Benchmark for meridianiite-type MgCrO4·11H2O

Volume: calculated: r²SCAN+rVV10 8.93 Å³/atom | experiment: 9.29 Å³/atom (10 K, diffraction)